First-principles data

LiAuTaCl6 in R3, -1% uniaxial strain along [1-100] by rev-vdW-DF2 -> E(ε) − E(0) 0.207 meV/atom, σ (uniaxial, tension positive) -0.247 GPa
trigonal Te, at 4 GPa by PBE+D3(BJ) -> lowest optical-branch frequency at the BZ center (negative for an imaginary mode) 80.06 1/cm
BaTiO3 in Amm2 by PBE -> electron effective mass 0.84 m₀ [lab value: BaTiO3 (P4mm): electron mass 6.5 m_e]
CrI3, free-standing 2D crystal by PBE -> maximum atom-resolved spin moment 3.009 Bohr magnetons
HfSi3O8 in P-4m2, no. 115 by r2SCAN -> cell volume per atom 19.7 Å^3/atom
Sn7La3 in Cmmm, no. 65 by PET-MAD-S 1.6 (machine-learned potential) -> cell volume per atom 28.4 Å^3/atom [lab value: volume 28.15 Å³/atom (293 K, diffraction)]
In4NPAs2 in R3m, no. 160 by PET-MAD-S 1.6 (machine-learned potential) -> cell volume per atom 24.2 Å^3/atom
ordered Mg0.25Zn0.75O in P3m1, no. 156, -1.2% biaxial strain in the (11-20) plane by PET-OMat-S (machine-learned potential) -> cell volume per atom 12.2 Å^3/atom
GeS2 in Pa-3, no. 205 by HSE03 -> computed E_gap 0.00 eV [lab value: GeS2 (amorphous): optical gap 3.2 eV (298 K, approximate)]
Co3Pt2Fe2 in I4/mmm, no. 139 by MACE-MPA-0 (machine-learned potential) (remark: without LO-TO splitting) -> highest Γ-point phonon frequency 248 1/cm
alpha-AlF3 in R-3c, no. 167, at 8 GPa by PBE0@PBE -> computed lowest direct band-gap energy E_dir 11.61 eV [lab value: AlF3 (R-3c) at ambient pressure: band gap 11.0 eV (approximate value)]
ScTaC2 in Fd-3m by PET-OMAD-S (machine-learned potential) -> G_VRH 166.9 GPa, polycrystalline Young's modulus (Hill) 401.3 GPa, ω_max(Γ) of the simulation cell 708.9 1/cm, energy relative to the R-3m ordering 1.831 meV/atom
SrAs2O6 in P-31m, no. 162 by MACE-MPA-0 (machine-learned potential) -> K0 110 GPa
LuNaS2 in R-3m, no. 166, +1.5% uniaxial strain along [1-100] by PBEsol (remark: without LO-TO splitting) -> highest Γ-point phonon frequency 280 1/cm
InGa3O6 in Cm, +1.5% biaxial strain in the (001) plane by PBE -> maximum distance from Ga to its first-shell neighbors 2.165 Å, lattice strain Δd/d0 of the (001) planes -0.876 %
AuCu3-type ThSn3 in Pm-3m, -2% biaxial strain in the (001) plane by r2SCAN -> computed E_gap 0.00 eV [lab value: unstrained ThSn3 (L1_2, Pm-3m): band gap 0 eV (a metal, no gap)]
AlIn4P3Sb2 in Cm, no. 8 by PBE -> formation energy from the elements -0.21 eV per atom
4H-ZnS in P63mc by GW (G₀W₀@PBE) -> computed E_gap 3.38 eV [lab value: band gap 3.85 eV (4H)]
HfCdCu2O4 in P-3m1, no. 164 by PBE -> unit-cell parameter a 3.429 Å, c-axis lattice parameter 11.36 Å, density ρ 6.918 g/cm³, mean distance to the closest neighbouring atom 1.912 Å
Ta3Pd8Si in P-6m2, no. 187 by PBEsol -> formation energy from the elements -0.32 eV per atom
GeS, free-standing 2D crystal, on the lattice of GeSe by PBE0@PBE -> conduction band minimum below the vacuum level 3.02 eV
CsCl-type AlNi, +2% uniaxial strain along [111], other dimensions held by PBEsol -> density of states N(E) averaged over approximately EF ± 0.2 eV 0.413 states/eV per atom, ⟨vF⟩ 7.381 10⁵ m/s, E(ε) − E(0) 4.585 meV/atom, σ (uniaxial, tension positive) 6.262 GPa
InAl5Sb6 in P31m, no. 157 by LDA (remark: without LO-TO splitting) -> highest Γ-point phonon frequency 319 1/cm
AlBiO3 in R3, no. 146 by PBE (remark: doubtful: it includes the strain energy of another functional's geometry) -> formation energy from the elements -1.89 eV per atom